Q: What does PBEsol give for a molybdenum atom occupying a titanium lattice site (site 2 of 2) in Ti₃C₂N [C2/m] (1 in 15)?
A: The density of states within about 0.4 eV of the Fermi level is 0.296 states/eV per atom.

Q: What does PBEsol give for SrRuNiO₆ [P312]?
A: The lattice constant a is 5.003 Å and the lattice constant c is 5.311 Å.

Q: What does r2SCAN+rVV10 give for a neutral tungsten antisite on the tellurium site in WMo₂S₅Te [P3m1] (36-atom cell, from the pure elements)?
A: The formation energy is 4.43 eV.

Task: estimate the MS0 result for a neutral Hf vacancy (13-fold site) in Hf6PtIn2 [P-62m] (27-atom cell).
Answer: density of states within about 0.4 eV of the Fermi level 0.851 states/eV per atom

Task: estimate the r²SCAN result for a neutral aluminum antisite on the niobium site (14-fold site) in Nb₃Ru₄Al [P4/mmm] (32-atom cell, from the pure elements).
Answer: formation energy -1.66 eV

Q: What does HSE06 give for the (110) surface of Au5Ag4Zn4 [I4/m] (14.2 Å film)?
A: The work function is 3.93 eV.

Q: What does SevenNet-l3i5 (machine-learned potential) give for the (010) face of zinc metatitanate (ZnTiO₃) [Cmc2₁] (20.5 Å film)?
A: The surface energy is 0.34 J/m2.

Task: estimate the MS1 result for BiSb₃Se₆ [P2₁/m].
Answer: hole mass (harmonic mean over directions) 0.574 m_e

Task: estimate the r2SCAN+rVV10 result for a Ba₃MnN₃(0001) slab [P6₃/m] (5.4 Å film) (remark: doubtful: it includes the strain energy of another functional's geometry).
Answer: surface energy 0.61 J/m2

Q: What does PET-MAD-S 1.6 (machine-learned potential) give for a neutral sulfur vacancy defect (site 5 of 8) in CaSb₂S₄ [P1] (28-atom cell, from the pure elements) (remark: doubtful)?
A: The formation energy is 1.44 eV.

Q: What does HSE06 give for the (0001) surface of Ta4Nb3 [R-3m] (6.6 Å film)?
A: The density of states within about 0.2 eV of the Fermi level is 0.845 states/eV per atom.

Q: What does PET-OMat-S (machine-learned potential) give for chalcopyrite zinc germanium diphosphide [I4̄2d]?
A: The volume is 20.5 Å³/atom.
When ZnGeP2 (I-42d) is measured, the volume is 20.05 Å³/atom (diffraction).

Q: What does MS-B86bl give for a lead atom occupying a tantalum lattice site in TiTaV₂Ge₂ [P4mm] (1 in 4) (remark: doubtful: it includes the strain energy of another functional's geometry)?
A: The substitution energy is 4.00 eV.

Q: What does HSEsol give for a neutral tellurium antisite on the selenium site (site 2 of 3) in Hf₄S₃Se₃Te₂ [P1] (24-atom cell)?
A: The density of states within about 0.4 eV of the Fermi level is 0.131 states/eV per atom.

Q: What does HSE06 give for a Ta₂NbRu₂Cu(110) slab [P4mm] (4.3 Å film)?
A: The computed band gap is 0.00 eV.

Q: What does HSE12 give for a Sr₄RhAg₂(110) slab [C2/m] (4.4 Å film)?
A: The computed band gap is 0.00 eV.